DFT results

Crystal  Symmetry  Method  Remark  Mean atomic volume [Å3/atom]  expt.
Zr<sub>2</sub>TiS<sub>3</sub>Se<sub>3</sub>  R3  HSE06+D3  -  23.3  -
Hf<sub>3</sub>Zr<sub>2</sub>MnGaSb<sub>2</sub>  Amm2  r²SCAN  -  21.4  -
OsHCl6  C2/m  LDA  doubtful  18.4  -
VOF  Pnma  GGA-PBEsol  -  9.7  -
AsO<sub>2</sub>  Pnma  SevenNet-0+D3(BJ) (machine-learned potential)  -  13.9  volume 13.63 Å³/atom (diffraction)
Mg<sub>4</sub>AgCu  I422  r²SCAN  -  19.1  -
ordered Ta<sub>0.25</sub>Nb<sub>0.75</sub>P  Cm  GGA-PBEsol  -  14.9  -
Zn<sub>2</sub>SiF<sub>8</sub>  C2/m  HSE  -  11.1  -
langasite-type La<sub>3</sub>Ga<sub>5</sub>SnO<sub>14</sub>  -  MACE-MPA-0 (machine-learned potential)  -  13.7  volume 13.19 Å³/atom (diffraction)
ZrU<sub>3</sub>S<sub>4</sub>Se<sub>4</sub>  Pm  GGA-PBEsol  -  20.0  -
Sr<sub>3</sub>Rh<sub>4</sub>Zn<sub>2</sub>  C2/m  GGA-PBEsol  -  21.7  -
LiGaS2  Cm  HSE  -  17.8  LiGaS2 (Pna21): volume 19.90 Å³/atom (diffraction)
Hf<sub>3</sub>Zr<sub>2</sub>Mn  Cmmm  GGA-PBEsol  -  19.8  -
K2PtSb2  Cmcm  r²SCAN  -  33.2  -
H<sub>2</sub>HgNCl  Pmma  rVV10  -  15.4  -
AgCdInSe<sub>3</sub>  Cm  r²SCAN  -  28.4  -
Ni<sub>9</sub>AgAu<sub>2</sub>C<sub>3</sub>  P-3m1  GGA-PBEsol  -  10.9  -
Cu2InAlTe4  I-4  HSE  -  29.1  -
CuAg<sub>4</sub>Au<sub>3</sub>Al  Cm  EAM (force field)  -  16.3  -
PtSbSe  Pmn2<sub>1</sub>  BEEF-vdW  -  23.6  -
ordered SbGaS<sub>0.5</sub>Te<sub>0.5</sub>Se<sub>2</sub>  Cm  r²SCAN+D3(BJ)  -  25.5  -
Ag7CuAu  Cm  PET-OMat-S (machine-learned potential)  -  17.2  -
Ca2ZrO4  Pbam  r²SCAN+D3(BJ)-ATM  -  13.1  -
Sr<sub>3</sub>Bi<sub>2</sub>  R-3c  GGA-PBEsol  -  44.8  -
ordered Ba<sub>0.5</sub>Ca<sub>0.5</sub>RuO<sub>3</sub>  Pmn2<sub>1</sub>  GGA-PBEsol  -  11.9  -
Sr3Au4Cu2  C2/m  r²SCAN  -  24.4  -
Tl<sub>2</sub>MnSnBr<sub>6</sub>  R-3  PET-OMat-S (machine-learned potential)  -  34.3  -
ordered K<sub>0.5</sub>Li<sub>0.5</sub>Br  Cmcm  HSE  -  30.0  -
La<sub>2</sub>Y<sub>2</sub>Sb<sub>3</sub>Bi  I4/mmm  MACE-MPA-0 (machine-learned potential)  -  33.1  -
Cu<sub>2</sub>ZnSiS<sub>3</sub>Se  Ama2  SevenNet-0 (machine-learned potential)  -  19.2  -
CoPt3Ni4  C2  EAM (force field)  -  12.1  -
MgBeC  F-43m  SG4  -  9.9  -